{"compound": "URuAs2", "space_group": "P4/nmm", "method": "r2SCAN meta-GGA", "mean atomic volume [A^3/atom]": 19.3}
{"compound": "Na5Fe3O8", "space_group": "P-1", "method": "r²SCAN+U", "mean atomic volume [A^3/atom]": 10.8}
{"compound": "CaB2O4", "space_group": "Aea2", "observed": "CaB2O4 (Pccn): volume 10.35 Å³/atom (diffraction)", "method": "DFT (PBE)", "mean atomic volume [A^3/atom]": 11.4}
{"compound": "A15 W3Si", "space_group": "Pm-3n", "method": "DFT (PBE)", "mean atomic volume [A^3/atom]": 15.1}